Band gap, by material and method

EuCo2Si2 (I4/mmm)
- calculated, HSE12: 0.00 eV
- calculated, r2SCAN: 0.00 eV
- calculated, HSE06: 0.00 eV
- expt.: 0 eV (a metal, no gap)

Cs2PdBr6 (Fm-3m)
- calculated, PBE: 0.79 eV
- expt.: 1.58 eV (single crystal, diffuse reflectance)

YFe2SiC (Cmcm)
- calculated, PBEsol: 0.00 eV
- calculated, r²SCAN+rVV10: 0.00 eV
- calculated, r2SCAN: 0.00 eV
- expt.: 0 eV (a metal, no gap)

AgIn5Se8 (P-42m)
- calculated, PBE0: 1.76 eV
- calculated, GW (G0W0@PBEsol): 0.89 eV
- calculated, HSE06: 1.18 eV
- expt.: 1.1 eV (polycrystal, UV-vis absorption edge)